* Ga7As4Sb3 (#146): DFT (PBEsol) average volume per atom 25.8 A^3/atom
* Li2Fe2PSb (P4mm): DFT (PBEsol) average volume per atom 15.0 A^3/atom
* D023 TiAl3 (I4/mmm): DFT (PBE) average volume per atom 15.8 A^3/atom
* Ti2ZrN3 (#71): DFT (PBE) average volume per atom 10.5 A^3/atom
* Al3As2Sb (#119): SevenNet-l3i5 (machine-learned potential) average volume per atom 26.0 A^3/atom
* SiO2 (Cc): PET-OMat-S (machine-learned potential) average volume per atom 15.7 A^3/atom; vs measured: volume 14.65 Å³/atom (diffraction)
* WCr (#221): DFT (r2SCAN) (remark: doubtful) average volume per atom 13.5 A^3/atom
* InZr2C MAX phase: DFT (PBEsol) average volume per atom 17.9 A^3/atom
* PbSb2Te4 (#166): rev-vdW-DF2 average volume per atom 33.2 A^3/atom
* TiS2 (#164): PBE+D3(BJ) average volume per atom 17.9 A^3/atom; vs measured: volume 19.14 Å³/atom (diffraction)
* KCrS2 (R-3m): DFT (r2SCAN) average volume per atom 20.4 A^3/atom; vs measured: volume 19.99 Å³/atom (diffraction)
* In2Al4As5P (#8): DFT (PBE) average volume per atom 24.8 A^3/atom
* Ge2Sb2Se5 (P-3m1): rev-vdW-DF2 average volume per atom 25.1 A^3/atom
* Mo3CrN4 (P-6m2): PET-OMat-S (machine-learned potential) average volume per atom 9.6 A^3/atom
* SnSi2Ge3 (#156): PET-OMat-S (machine-learned potential) average volume per atom 24.4 A^3/atom
* FeSc3Y3SbP (#6): DFT (r2SCAN) average volume per atom 22.8 A^3/atom
* LaYO2I2 (Imma): MACE-MPA-0+D3(BJ) (machine-learned potential) average volume per atom 24.7 A^3/atom
* Hg2Cd4SeSTe4 (#5): DFT (r2SCAN) average volume per atom 32.6 A^3/atom
* AlAuAsBr (#9): PET-OMat-S (machine-learned potential) average volume per atom 30.4 A^3/atom
* ordered AlP0.5As0.5 (#31): GFN1-xTB (tight binding) average volume per atom 21.5 A^3/atom
* InAlGa10P10As2 (#1): DFT (r2SCAN) average volume per atom 21.3 A^3/atom
* rock-salt CaS (#225): DFT (PBEsol) average volume per atom 22.4 A^3/atom; vs measured: volume 23.03 Å³/atom (diffraction)
* tetragonal rutile VO2: DFT (PBEsol) average volume per atom 9.6 A^3/atom; vs measured: volume 9.77 Å³/atom (diffraction)
* ZrAs2 (#62): DFT (PBEsol) average volume per atom 18.7 A^3/atom; vs measured: volume 18.87 Å³/atom (diffraction)
* MgCaGe2Si2 (#160): DFT (PBEsol) average volume per atom 21.0 A^3/atom
* AgAu3Pt (#1): EAM (force field) average volume per atom 16.4 A^3/atom
* Ni2MgP (#62): MACE-MPA-0 (machine-learned potential) average volume per atom 13.0 A^3/atom
* TiGeSi (#15): PET-OMAD-S (machine-learned potential) average volume per atom 14.6 A^3/atom
* In2YNa3S6 (#12): PET-OMAD-S (machine-learned potential) average volume per atom 21.3 A^3/atom
* MoHfSi (#62): DFT (PBE) average volume per atom 16.7 A^3/atom
* Ca3SrAs2H2 (#69): MACE-MPA-0 (machine-learned potential) average volume per atom 23.0 A^3/atom
* cubic CdS (#216): PBEsol+D3(BJ) average volume per atom 23.9 A^3/atom; vs measured: volume 24.81 Å³/atom (diffraction)